Task: estimate the PET-OMat-S (machine-learned potential) result for ZrTa3W8 (P3m1).
Answer: mean atomic volume 17.8 Å3/atom

Q: What does r²SCAN give for In4AlPSb4 (I-4m2)?
A: The mean atomic volume is 32.0 Å3/atom.

Q: What does optB88-vdW give for Ca2Pt3Cu (R-3m)?
A: The mean atomic volume is 18.5 Å3/atom.

Task: estimate the MACE-MPA-0 (machine-learned potential) result for Cd2SiO4 (Fddd).
Answer: mean atomic volume 13.1 Å3/atom

Q: What does r²SCAN give for LiCl (P42/mnm)?
A: The mean atomic volume is 21.3 Å3/atom.
In the lab, LiCl (Fm-3m) shows a volume of 17.00 Å³/atom (diffraction).

Task: estimate the rev-vdW-DF2 result for Sb4As2Te3S (Cm).
Answer: mean atomic volume 28.8 Å3/atom

Q: What does r²SCAN give for WAu4 (I4/m)?
A: The mean atomic volume is 17.0 Å3/atom.

Q: What does PBEsol give for wurtzite ZnTe?
A: The mean atomic volume is 27.9 Å3/atom.
As measured, it has a volume of 27.59 Å³/atom (diffraction).

Q: What does MACE-MPA-0 (machine-learned potential) give for Ca3MgS2O2 (Cmmm)?
A: The mean atomic volume is 18.2 Å3/atom.

Q: What does r²SCAN+D3(BJ) give for Se (C2/c) (remark: doubtful: it relaxed to a cell whose proportions differ from the given one's by over 8%)?
A: The mean atomic volume is 29.1 Å3/atom.
Measurements on Se (P21/c) find a volume of 29.25 Å³/atom (150 K, diffraction).

Q: What does r²SCAN give for ScVIr6 (P4/mmm)?
A: The mean atomic volume is 14.5 Å3/atom.

Task: estimate the HSE06 result for NbPd6Sb (P4/mmm).
Answer: mean atomic volume 15.6 Å3/atom

Task: estimate the r²SCAN result for Sc2SbS (Pnma).
Answer: mean atomic volume 22.2 Å3/atom

Q: What does PBEsol give for beta-Ga2Se3?
A: The mean atomic volume is 24.5 Å3/atom.
In the lab, it shows a volume of 24.56 Å³/atom (diffraction).

Task: estimate the SevenNet-l3i5+D3(BJ) (machine-learned potential) result for YHOSe (P21/m).
Answer: mean atomic volume 16.7 Å3/atom

Q: What does r²SCAN give for BaFe2P2O8 (R-3)?
A: The mean atomic volume is 12.2 Å3/atom.

Task: estimate the HSE06 result for Zr4RuOs3Fe4Sn4 (P-43m).
Answer: mean atomic volume 15.8 Å3/atom

Task: estimate the r²SCAN result for KAg2 (P63/mmc).
Answer: mean atomic volume 24.1 Å3/atom

Task: estimate the PBEsol result for ZnSiO3 (R3m).
Answer: mean atomic volume 9.5 Å3/atom
Experiment gives ZnSiO3 (C2/c) a volume of 11.05 Å³/atom (diffraction).

Task: estimate the r²SCAN result for MnAu2Ag (I-4m2).
Answer: mean atomic volume 16.9 Å3/atom

Task: estimate the MACE-MPA-0 (machine-learned potential) result for MgNiIn (Pnma).
Answer: mean atomic volume 19.6 Å3/atom

Task: estimate the PBEsol result for Pd3PtIn4 (Im-3m).
Answer: mean atomic volume 17.2 Å3/atom

Task: estimate the rMS-RPBEl result for Ga3AlPN2As (Pm).
Answer: mean atomic volume 16.0 Å3/atom

Q: What does SOGGA11 give for Zn2Hg2STe3 (Cm)?
A: The mean atomic volume is 31.9 Å3/atom.

Task: estimate the r²SCAN result for HfZrIr4Zn2 (I-4m2).
Answer: mean atomic volume 15.6 Å3/atom

Q: What does PET-MAD-S 1.6 (machine-learned potential) give for Ga2SeS4 (I4/m)?
A: The mean atomic volume is 22.3 Å3/atom.

Q: What does r²SCAN give for SrRuRhP2 (I-4m2)?
A: The mean atomic volume is 18.6 Å3/atom.

Q: What does PBEsol give for ScRu4Sn3 (I4/mmm)?
A: The mean atomic volume is 16.0 Å3/atom.

Task: estimate the optPBE-vdW result for CaPtIn6 (P4/mmm).
Answer: mean atomic volume 26.7 Å3/atom

Q: What does vdW-DF2 give for V2CuGa (P21/m)?
A: The mean atomic volume is 14.5 Å3/atom.

Task: estimate the r²SCAN result for CsKSiF2Br2Cl2 (F222).
Answer: mean atomic volume 27.8 Å3/atom

Task: estimate the PET-OMat-S (machine-learned potential) result for Cd4MgSTe2Se2 (C2/m).
Answer: mean atomic volume 24.9 Å3/atom